Calculated properties

According to DFT-LDA, 1T-NbSe2 (at 4 GPa) has a volume of 19.5 A^3/atom. In experiments on NbSe2 (P-6m2) at ambient pressure, the volume is 21.56 Å³/atom (diffraction).

At the r2SCAN meta-GGA level, LiCdBiF6 (#143) shows a volume of 11.9 A^3/atom.

At the TM level, Ta2ZrV2N5 (P3m1) shows a volume of 10.2 A^3/atom.

According to DFT (PBEsol), Sn4SSe3 (R-3m) has a volume of 25.6 A^3/atom.

According to HSE06 hybrid DFT, MgHg3Te4 (P-43m) has a volume of 34.9 A^3/atom.

According to r2SCAN+rVV10, Sc3MgO (#221) has a volume of 17.8 A^3/atom.

At the PET-OMat-S (machine-learned potential) level, Ti4CN3 (#47) shows a volume of 9.8 A^3/atom.

At the r2SCAN+rVV10 level, PdSiS3 (#12) (uniaxial [010] strain of -1.5%) shows a volume of 20.6 A^3/atom.

At the r2SCAN meta-GGA level, 3R-CuAlO2 (under biaxial strain of -3% in the (11-20) plane) shows a volume of 9.5 A^3/atom. As measured, unstrained CuAlO2 (R-3m) has a volume of 10.04 Å³/atom (diffraction).

At the MS-PBEl level, ordered Mg0.5Hg0.5S (#156) shows a volume of 24.8 A^3/atom.

According to r2SCAN meta-GGA, scheelite-type HfGeO4 (uniaxial [100] strain of +2.4%) has a volume of 10.4 A^3/atom. In experiments on unstrained HfGeO4 (I41/a), the volume is 10.34 Å³/atom (diffraction).

According to SCAN+rVV10, SnSi6C (P-42m) (-2.4% biaxial strain in the (001) plane) has a volume of 18.0 A^3/atom.

According to PBEsol+D3(BJ), cubic perovskite CsMgCl3 has a volume of 24.5 A^3/atom.

According to SOGGA, Li2BaAsP (I4mm) has a volume of 20.0 A^3/atom.

At the HSE06 hybrid DFT level, Zr2RhNiCu2Al2 (#115) shows a volume of 15.0 A^3/atom.

At the AM05 level, Li7TaO6 (R3) shows a volume of 9.3 A^3/atom.

According to GFN1-xTB (tight binding), ordered Si0.5Ge0.5 (#166) (under biaxial strain of +1% in the (11-20) plane) has a volume of 23.3 A^3/atom.

According to r2SCAN+D3(BJ)-ATM, ZrPt2Se6 (P-3m1) has a volume of 22.9 A^3/atom.

At the BEEF-vdW level, LiO2Cl (#63) (at 1 GPa) shows a volume of 14.8 A^3/atom. Experimentally, LiO2Cl (P42/ncm) at ambient pressure has a volume of 14.35 Å³/atom (293 K, diffraction).

At the PET-MAD-S 1.6 (machine-learned potential) level, ordered Mg0.75Cd0.25Te (#215) shows a volume of 34.1 A^3/atom.

According to DFT (PBEsol), VNb2N3 (Cm) has a volume of 10.0 A^3/atom.

According to HSE06 hybrid DFT, ScTi2Si2 (#127) has a volume of 16.1 A^3/atom.

According to DFT-LDA, W3Te4 (#176) has a volume of 22.9 A^3/atom.

According to HSE06+D3(BJ), CuC2NH2Br (#2) (under biaxial strain of +2.4% in the (010) plane) has a volume of 13.5 A^3/atom. In the lab, unstrained CuC2NH2Br (P-1) shows a volume of 13.89 Å³/atom (120 K, diffraction).